DFT results

Crystal  Space group  System  Functional  Remark  Result  experiment
TiSn3SSe7  P3m1, trigonal  biaxially strained by +1.5% in the (0001) plane  LAK  -  calculated minimum vertical band gap 0.694 eV  -
In4Se5S3  Cm, monoclinic  Cm ordering, 33% unlike pairs  vdW-DF2  doubtful: the gap is so narrow that the bands may be crossed or inverted  calculated minimum vertical band gap 0.125 eV  -
β-gallium monosulfide  -  4 GPa  DFT (LDA)  -  calculated minimum vertical band gap 1.457 eV  GaS (P63/mmc) at ambient pressure: smallest direct gap 3.05 eV
In3GaAl3P7  R3m  +1% biaxial strain in the (0001) plane  hybrid DFT (HSE06)  -  calculated minimum vertical band gap 1.937 eV; E_strain 2.277 meV/atom; average in-plane stress (tensile positive) 1.684 GPa  -
SrHSeBr  Cmc21, orthorhombic  using the BaHSeBr cell parameters  revTPSS  -  calculated minimum vertical band gap 3.606 eV  -
C14H12O8S4  P-1, triclinic  uniaxial ε_[001] = +1%, ε⊥ = 0  r2SCAN+D3(BJ)  -  calculated minimum vertical band gap 0.930 eV  -
RbKS5  Cm, monoclinic  -  hybrid DFT (HSE06)  -  calculated minimum vertical band gap 2.341 eV; harmonic mean of the directional hole effective masses 1.646 m₀  -
SnZnO2  P21/m  at 10 GPa  r2SCAN+rVV10  doubtful  calculated minimum vertical band gap 1.073 eV  -
LuAlH4F2  I4/mmm, tetragonal  -  HSE12s  -  calculated minimum vertical band gap 4.926 eV  -
Li2WS4  I-42m, tetragonal  -  vdW-DF2  -  calculated minimum vertical band gap 1.988 eV  -
pyrite-type GeN2  Pa-3  +1% biaxial strain in the (001) plane, other dimensions held  HSEsol  -  calculated minimum vertical band gap 4.063 eV  -
BaHfN2  P4/nmm  -  vdW-DF-cx  -  calculated minimum vertical band gap 1.130 eV  smallest direct gap 2.18 eV (298 K, diffuse reflectance)
chalcopyrite ZnSnAs2  I-42d  -  HSEsol  -  calculated minimum vertical band gap 0.593 eV  band gap 0.59 eV (single crystal)
C2Cl4N3P  Cmcm  -  mTASK  -  calculated minimum vertical band gap 4.862 eV  -
Y2C3N6  R-3c, rhombohedral  biaxially strained by +3.6% in the (0001) plane  MS-PBEl  -  calculated minimum vertical band gap 4.446 eV  -
InGa5P6  Pmm2, orthorhombic  [100]–[010] shear strain: +2.25%  DFT-PBEsol  -  calculated minimum vertical band gap 1.345 eV  -
AgLi2IrH6  P-3m1  -  TASK  -  calculated minimum vertical band gap 3.759 eV  -
Mg6SnO8  Fm-3m  -0.75% biaxial strain in the (001) plane  r2SCAN0  -  calculated minimum vertical band gap 6.847 eV  -
RbLiPbF6  P312  -  r2SCANh  -  calculated minimum vertical band gap 5.487 eV  -
M-type lutetium orthotantalate  C2/c, monoclinic  biaxially strained by -0.5% in the (001) plane  WC  -  calculated minimum vertical band gap 4.053 eV  -
Mg7Se5Te2  R3m  +2% uniaxial strain along [11-20], other dimensions held  hybrid DFT (HSE06)  -  calculated minimum vertical band gap 2.374 eV  -
BaTiIrGa  F-43m  -  r2SCAN0  -  calculated minimum vertical band gap 1.668 eV  -
tungsten(IV) selenide  P-6m2, hexagonal  biaxially strained by +3% in the (0001) plane  HSE06+D3  -  calculated minimum vertical band gap 1.664 eV; harmonic mean of the directional hole effective masses 0.726 m₀; E_strain 26.65 meV/atom; average in-plane stress (tensile positive) 6.581 GPa  WSe2 (P63/mmc): smallest direct gap 1.69 eV (as the energy of the A exciton, extrapolated to 0 K, by reflectance contrast spectroscopy, on a flake 20 nm thick); WSe2 (monolayer, P63/mmc): hole mass 0.45 m_e (monolayer, temperature dependence of Shubnikov-de Haas oscillation amplitude)
MgHg2Be2S5  I-4m2, tetragonal  -  B3LYP  -  calculated minimum vertical band gap 2.706 eV  -
C4H6O2  P21/c, monoclinic  3 GPa  RS-DDH  -  calculated minimum vertical band gap 8.838 eV  -
Zn2Si2SbPAs2  C2, monoclinic  -  hybrid DFT (HSE06)  -  calculated minimum vertical band gap 1.453 eV  -
Mg4Sn3GeAs8  P1  +1% uniaxial strain along [001]  DFT (r2SCAN)  -  calculated minimum vertical band gap 1.046 eV  -
HgN4H8Cl2  C2/m, monoclinic  -  rev-vdW-DF2  -  calculated minimum vertical band gap 2.998 eV  -
SnGe3Se3Te  Pm  +1.2% biaxial strain in the (001) plane  PBE0@PBE  -  calculated minimum vertical band gap 1.745 eV  -
ZrSnPt2Se8  P1, triclinic  biaxially strained by -1% in the (001) plane  r2SCANh  -  calculated minimum vertical band gap 1.544 eV  -
C10H8I2N2Pt  C2/c, monoclinic  -  hybrid DFT (HSE06)  -  calculated minimum vertical band gap 2.505 eV  -
CsPdO6Cl  P312, trigonal  -  DD-r2SCANH  -  calculated minimum vertical band gap 3.623 eV  -